hexagonal cadmium sulfide by PBEsol (remark: doubtful) => static dielectric constant ε0 9.6; vs experiment: static permittivity 9.53 (compressional-mode transducer orientation)
wurtzite zinc selenide [P6_3mc, no. 186] by LDA => isotropic shear modulus μ (Hill approximation) 30.61 GPa, Young's modulus (Voigt–Reuss–Hill average) 80.32 GPa, C11 114.6 GPa, C12 54.49 GPa, C13 41.71 GPa; vs experiment: ZnSe (F-43m): shear modulus 29 GPa (polycrystal, 298 K), Young's modulus 71 GPa (298 K, Irtran 4)
monoclinic Ni3PdGeSi3 [Pm, no. 6] by PBEsol => shortest center-to-vertex distance in the Ge coordination polyhedron 2.294 angstrom, longest Ge–X distance (X = first-shell neighbor) 2.801 angstrom
Cu2SeSO8 [Amm2] by PBEsol => volume per atom 11.4 Å³ per atom
In3GaN4 [Pm], -0.8% uniaxial strain along [010] by PET-OMat-S (machine-learned potential) => energy difference ΔE with respect to the unstrained lattice 0.484 meV per atom, tension-positive uniaxial stress -1.340 GPa
BiTaTe4 [Pmn21], +1.6% biaxial strain in the (001) plane by CHGNet 0.3.0+D3(BJ) (machine-learned potential) => volume per atom 30.2 Å³ per atom
ZnBi2O6 [P42/mnm], +1% biaxial strain in the (001) plane by LAK => volume per atom 13.4 Å³ per atom
Be3Sn [P-6m2] by PET-OMAD-S (machine-learned potential) => E_f 0.71 eV/atom
In2GaAl5N8 [P3m1], +1.6% biaxial strain in the (0001) plane, other dimensions held by PBE => effective mass of electrons 0.21 mₑ
o-hafnium oxide [Pca2_1, no. 29] by LDA => reciprocal of the direction-averaged inverse hole effective mass 1.954 mₑ
La2Si2O7 [Fd-3m] by r²SCAN+rVV10 => computed energy band gap 4.84 eV
Hf2RuNi [P4/mmm], -1% biaxial strain in the (001) plane by PBEsol => mean in-plane stress σ∥ (positive = tensile) -2.937 GPa
Y2CrCoO6 [P-6m2] by PBE => computed energy band gap 0.00 eV
tetragonal Ag2Li2SeTe [P4mm, no. 99] by PET-MAD-S 1.6 (machine-learned potential) => volume per atom 20.6 Å³ per atom
tetragonal MnTiPb2O6 [P4/mmm, no. 123] by PET-OMat-S (machine-learned potential) => incompressibility 153 GPa
rhombohedral germanium telluride by LDA => volume per atom 25.3 Å³ per atom; vs experiment: GeTe (Fm-3m): volume 26.81 Å³/atom (diffraction)
platinum dioxide, two-dimensional crystal, -0.8% biaxial strain in its plane by MACE-MPA-0+D3(BJ) (machine-learned potential) => lowest q = 0 optical phonon frequency ν_opt (minus sign if imaginary) 484.3 cm⁻¹
monoclinic W3VCs2O12 [Cm, no. 8] by r2SCAN => maximum spin magnetic moment on a single atom 0.940 μ_B
monoclinic Ga5InP3As3 [Pm, no. 6] by MACE-MPA-0 (machine-learned potential) => volume per atom 23.2 Å³ per atom
Re4S4Se3Te [P3m1] by PBE+D3(BJ) => net spin moment 0.07 μB/atom
rhombohedral NiCoSi4 [R-3m, no. 166], +3% biaxial strain in the (10-10) plane by PBE => density of states within about 0.4 eV of the Fermi energy 0.249 states/eV per atom, energy difference ΔE with respect to the unstrained lattice 18.75 meV per atom, mean in-plane stress σ∥ (positive = tensile) 7.194 GPa
rhombohedral ZnCdSe2 [R3m, no. 160] by LDA => computed energy band gap 0.59 eV; vs experiment: ZnCdSe2 (alloy, F-43m): band gap 2.1 eV (experimental value quoted from Adachi's 2009 compilation)
CoNi4Al5 [P4/mmm] by r2SCAN => density of states within about 0.2 eV of the Fermi energy 0.444 states/eV per atom
Pb2HfTiO6 [R3m] by PBE => reciprocal of the direction-averaged inverse hole effective mass 0.648 mₑ